Calculated properties

| Crystal | Space group | System | Functional | Remark | Result | measured |
|---|---|---|---|---|---|---|
| MgZr12CdC6Te4 | P-6 | - | DFT-r2SCAN | - | mass per unit volume 6.86 g/cm³; cohesive energy of the solid 6.12 eV/atom; density of states at the Fermi level 0.304 per eV per atom | - |
| cubic In2 Pd1 | Fm-3m | hydrogen in an interstitial position | DFT-r2SCAN | - | E_b of one added H atom -0.66 eV; relaxation volume of one H interstitial 3.4 Å^3; change in the cell's net magnetic moment due to a single hydrogen interstitial 0.00 Bohr magnetons | - |
| tetragonal Co11 Ga1 | P4/mmm | hydrogen in an interstitial position | DFT-r2SCAN | - | E_b of one added H atom -0.30 eV; relaxation volume of one H interstitial 2.0 Å^3; change in the cell's net magnetic moment due to a single hydrogen interstitial -0.25 Bohr magnetons; decrease in total magnetic moment on adding one H atom 0.25 Bohr magnetons | - |
| monoclinic Cu1 O3 Ta1 | C2/m | - | DFT-r2SCAN | - | bulk modulus 82 GPa | - |
| orthorhombic Ga1 La2 Ni2 | Immm | (211) surface, spin-unpolarized | DFT-r2SCAN | - | surface energy per unit area 0.9 J m⁻² | - |
| hexagonal Fe3 Ga1 Se2 | P6_3/mmc | - | DFT-r2SCAN | - | bulk modulus 42 GPa | - |
| triclinic Hf7 N8 | P-1 | - | DFT-r2SCAN | - | mass per unit volume 12.39 g/cm³; E_hull (compound itself excluded from the hull) -5 meV per atom; cohesive energy of the solid 7.43 eV/atom; density of states at the Fermi level 0.20 per eV per atom | - |
| tetragonal N2 Sr1 Zr1 | P4/nmm | - | DFT-r2SCAN | - | bulk modulus 116 GPa | - |
| triclinic Gd1 Hf6 Nb1 O16 | P1 | - | DFT-r2SCAN | the magnetic order is undecided | highest magnetic moment on any atom 6.83 Bohr magnetons; net magnetization 0.30 T; energy of the lowest non-ferromagnetic order relative to the ferromagnetic state 0.0 meV per magnetic atom | - |
| CaLaTaO4F2 | P-1 | - | HSEsol | - | V/N 14 A^3/atom | - |
| orthorhombic As1 O3 V1 | Pnma | - | r²SCAN+U | - | theoretical E_g^dir 0.70 eV; theoretical energy gap including spin-orbit interaction 0.70 eV | - |
| AgTi3Se6 | P-31m | (2-1-11) surface | DFT-r2SCAN | - | E_vac − E_F 5.3 eV | - |
| tetragonal In3 N2 Ni7 Pt4 Zn2 | P4/mmm | - | DFT-r2SCAN | - | modulus of rigidity 64 GPa; modulus of elasticity 173 GPa | - |
| tetragonal K2 Pd1 S4 Sn1 | I4/mcm | (100) surface | r²SCAN+rVV10 | - | valence band maximum below the vacuum level 5.7 eV | - |
| Ga2TeSe | P-6m2 | - | r²SCAN+rVV10 | - | theoretical band gap 0.7 eV | GaTe0.5Se0.5 (alloy, monoclinic, C2/m): band gap = 1.8 eV (nanostructure, photoluminescence) |
| rhombohedral Ca1 Hf2 N2 | R-3m | - | DFT-r2SCAN | - | V/N 15 A^3/atom | - |
| tetragonal Be2 C1 Ge1 N4 | I-4 | (100) surface | DFT-r2SCAN | - | surface energy per unit area 2.9 J m⁻² | - |
| monoclinic Bi1 O28 Ta3 Y12 | P2 | - | r²SCANh | - | theoretical energy gap including spin-orbit interaction 3.61 eV; mass per unit volume 6.41 g/cm³; E_hull (compound itself excluded from the hull) 3 meV per atom | - |
| orthorhombic I1 In1 Pb2 Te2 | Cmcm | - | r²SCAN+rVV10 | - | mass per unit volume 7.28 g/cm³; E_hull (compound itself excluded from the hull) 47 meV per atom; cohesive energy of the solid 3.01 eV/atom | - |
| tetragonal Dy1 Na1 O2 | I4_1/amd | - | r²SCAN+rVV10 | - | V/N 13 A^3/atom | - |
| monoclinic Al18 F2 Mg5 Na2 O32 | C2/m | - | DFT-HSE06 | - | theoretical E_g^dir 5.70 eV | - |
| cubic ordered Sr0.25Ca0.75Se | Pm-3m | - | r²SCAN+rVV10 | - | mass per unit volume 4.02 g/cm³; E_hull (compound itself excluded from the hull) 23 meV per atom; cohesive energy of the solid 4.75 eV/atom | - |
| triclinic La4 Mo5 O24 Os1 | P1 | - | r²SCANh | - | theoretical E_g^dir 2.60 eV; mass per unit volume 5.23 g/cm³ | - |
| tetragonal Al1 Hf4 N8 Ta2 | I4/mmm | - | DFT-r2SCAN | - | mass per unit volume 11.81 g/cm³; E_hull (compound itself excluded from the hull) 106 meV per atom; cohesive energy of the solid 7.16 eV/atom; density of states at the Fermi level 0.21 per eV per atom | - |
| monoclinic C12 Cs1 N12 O12 Rb11 | C2 | - | r²SCANh | - | theoretical band gap 6.0 eV | - |
| La3C12As2 | P-3m1 | - | r²SCAN+D4 | - | formation energy from the elements -0.5 eV/atom | - |
| cubic Be1 O4 W1 | Pm-3n | - | DFT-HSE06 | - | theoretical E_g^dir 6.20 eV | - |
| cubic Ag7 Bi8 Cl48 Cs16 Rh1 | Fm-3m | (110) surface | DFT-r2SCAN | may be polar | surface energy per unit area 0.2 J m⁻² | - |
| monoclinic Bi3 Cl1 O4 | P2/c | - | r²SCAN+rVV10 | - | mass per unit volume 8.14 g/cm³; E_hull (compound itself excluded from the hull) 12 meV per atom; cohesive energy of the solid 3.95 eV/atom | - |
| Mg14Rh6IrCu21 | R-3 | - | RPBE | +0.67 eV on another face | difference in adsorption energies ΔΔE_ads(OH − CO) at the RPBE level 1.77 eV | - |
| triclinic As8 S8 Si7 Ti1 | P1 | - | rev-vdW-DF2 | - | V/N 23 A^3/atom | - |
| orthorhombic Bi2 Ca3 Fe2 O9 | Cmc2_1 | - | DFT-r2SCAN | - | mass per unit volume 5.59 g/cm³; E_hull (compound itself excluded from the hull) 44 meV per atom; cohesive energy of the solid 5.00 eV/atom | - |